Computed values

Q: What does HSEsol give for monoclinic PbSn5Te6 (No. 12)?
A: The theoretical minimum vertical band gap is 0.234 eV.

Q: What does HSE06+D3(BJ) give for orthorhombic AuRhF4 (No. 65) (cell parameters taken from AgRhF4)?
A: The theoretical minimum vertical band gap is 1.745 eV.

Task: estimate the DSH result for AuNCO (P21/m).
Answer: theoretical minimum vertical band gap 4.468 eV

Task: estimate the TASK result for BaScAgS2Se (Cmcm) (at 1 GPa).
Answer: theoretical minimum vertical band gap 2.058 eV

Q: What does LAK give for GaO (Imm2) (+1% uniaxial strain along [010])?
A: The theoretical minimum vertical band gap is 2.047 eV.

Task: estimate the GW (G0W0@r²SCAN) result for monoclinic MgZn2PBr3 (No. 6).
Answer: theoretical minimum vertical band gap 3.484 eV

Q: What does vdW-DF-C09 give for cassiterite (stannic oxide) (applied [100]–[001] shear of +3%)?
A: The theoretical minimum vertical band gap is 0.244 eV.
As measured, unstrained SnO2 (P42/mnm) has a band gap of 3.6 eV (300 K, optical).

Task: estimate the hybrid DFT (HSE06) result for hexagonal ScInSe2 (No. 194) (+1% equibiaxial strain in (0001)).
Answer: theoretical minimum vertical band gap 1.665 eV, elastic strain energy 1.386 meV atom⁻¹ and mean in-plane normal stress in the tension-positive convention 0.859 GPa

Task: estimate the DFT-PBEsol result for RbMgAuS2 (Cmme).
Answer: theoretical minimum vertical band gap 2.062 eV

Q: What does hybrid DFT (HSE06) give for trigonal Ge2BO3Br (No. 150)?
A: The theoretical minimum vertical band gap is 4.199 eV.

Q: What does DD-RSH-CAM give for monoclinic Na2SnO3 (sodium metastannate) (No. 15)?
A: The theoretical minimum vertical band gap is 5.922 eV.

Task: estimate the GW (G0W0@HSE06) result for rhombohedral ZnPbF6 (No. 148).
Answer: theoretical minimum vertical band gap 4.215 eV

Task: estimate the hybrid DFT (HSE06) result for rhombohedral ScGeSbS4 (No. 160).
Answer: theoretical minimum vertical band gap 0.896 eV and harmonic average of the effective mass of holes over crystal directions 0.601 m0

Q: What does hybrid DFT (HSE06) give for tetragonal AlBAs2 (No. 115) (+1% equibiaxial strain in (001))?
A: The theoretical minimum vertical band gap is 1.459 eV.

Q: What does AK13 give for Fr2TlGaCl6 (Fm-3m)?
A: The theoretical minimum vertical band gap is 3.958 eV.

Q: What does AM05 give for rhombohedral KLu2NbO6 (No. 146)?
A: The theoretical minimum vertical band gap is 3.609 eV.

Task: estimate the TASK result for cadmium tin diphosphide chalcopyrite.
Answer: theoretical minimum vertical band gap 1.389 eV
In experiments on it, the band gap is 1.2 eV.

Task: estimate the DD-PBE0 result for monoclinic Ba2Sb2O5 (No. 14).
Answer: theoretical minimum vertical band gap 3.248 eV

Q: What does HISS+SOC give for rhombohedral Rb2InLaI6 (No. 146) (pressurized to 1 GPa)?
A: The theoretical minimum vertical band gap is 3.297 eV.

Task: estimate the B3LYP result for SnSi3O8 (Pmmm).
Answer: theoretical minimum vertical band gap 5.470 eV

Task: estimate the RS-DDH result for tetragonal NaBaSF (No. 129) (+1.2% strain applied along the [001] axis).
Answer: theoretical minimum vertical band gap 5.321 eV

Q: What does HSE06+D3 give for N3Cl (Cmc21) (at 8 GPa)?
A: The theoretical minimum vertical band gap is 3.329 eV.

Q: What does DD-RSH-CAM give for Sr4SnTe5 (I4/mmm) (+1.5% uniaxial strain along [001])?
A: The theoretical minimum vertical band gap is 1.196 eV.

Q: What does DFT (r2SCAN) give for BaSrCdP2 (Cmc21)?
A: The theoretical minimum vertical band gap is 1.267 eV.

Q: What does DD-RSH-CAM give for rhombohedral Cu3TaSe3Te (No. 160)?
A: The theoretical minimum vertical band gap is 3.131 eV.

Task: estimate the hybrid DFT (HSE06) result for tetragonal LiZn2GaO4 (No. 121).
Answer: theoretical minimum vertical band gap 3.559 eV and harmonic average of the effective mass of holes over crystal directions 0.900 m0

Q: What does HSE06+D3 give for tetragonal VF5 (vanadium(V) fluoride) (No. 85) (pressurized to 1.5 GPa)?
A: The theoretical minimum vertical band gap is 5.377 eV.

Q: What does BEEF-vdW give for wurtzite aluminium nitride (No. 186)?
A: The theoretical minimum vertical band gap is 4.237 eV.
In experiments on it, the band gap is 6.02 eV (298 K, direct).

Task: estimate the RS-DDH result for rhombohedral SrGeF6 (strontium hexafluorogermanate) (No. 166).
Answer: theoretical minimum vertical band gap 11.26 eV

Q: What does HISS+SOC give for rhombohedral Cd4BeTe5 (No. 160) (+1% strain applied along the [0001] axis)?
A: The theoretical minimum vertical band gap is 1.685 eV.

Q: What does N12-SX give for hexagonal LiBaP (No. 194)?
A: The theoretical minimum vertical band gap is 1.690 eV.

Task: estimate the TPSSh result for cubic LiZrRhSn (No. 216) (-2.25% equibiaxial strain in (001)).
Answer: theoretical minimum vertical band gap 2.126 eV